DFT results

Q: What does r2SCAN+D3(BJ) give for monoclinic As4SeO [Pc] (P = 1 GPa)?
A: The DOS within ~0.4 eV of EF is 0.306 states/eV per atom.

Task: estimate the DFT (r2SCAN) result for rhombohedral ThGa2C [R-3m].
Answer: DOS within ~0.4 eV of EF 0.379 states/eV per atom

Q: What does rSCAN give for CuAu-I-type platinum manganese?
A: The DOS within ~0.4 eV of EF is 0.361 states/eV per atom and the maximum local spin moment is 3.878 Bohr magnetons.
In the lab, it shows an ordered moment of 4.3 μB (powder, for Mn, 295 K, neutron diffraction).

Q: What does GFN1-xTB (tight binding) give for hexagonal NbSSe [P-6m2] (uniaxially strained by +3% along [0001], zero transverse strain)?
A: The DOS within ~0.4 eV of EF is 1.046 states/eV per atom, the strain energy is 8.372 meV atom⁻¹ and the axial stress under uniaxial loading (tensile positive) is 4.873 GPa.

Task: estimate the PBE+U result for cubic CuO2 (copper peroxide) [Fd-3m] (P = 8 GPa).
Answer: DOS within ~0.4 eV of EF 0.694 states/eV per atom, spin polarization around the Fermi energy 84.10 % and maximum local spin moment 0.496 Bohr magnetons

Task: estimate the PBE+D3(BJ) result for monoclinic Si2CGe [Cm] (-1.2% axial strain in the [100] direction).
Answer: DOS within ~0.4 eV of EF 0.149 states/eV per atom

Task: estimate the DFT (PBEsol) result for orthorhombic FePtNi6 [Cmcm] (+1.5% biaxial strain parallel to (010), zero out-of-plane strain).
Answer: DOS within ~0.4 eV of EF 1.191 states/eV per atom, spin polarization around the Fermi energy -54.49 %, maximum local spin moment 2.894 Bohr magnetons, strain energy 8.229 meV atom⁻¹ and mean in-plane normal stress in the tension-positive convention 7.471 GPa

Task: estimate the DFT (PBE) result for IrCoSi4 [R-3m] (at 16 GPa).
Answer: DOS within ~0.4 eV of EF 0.310 states/eV per atom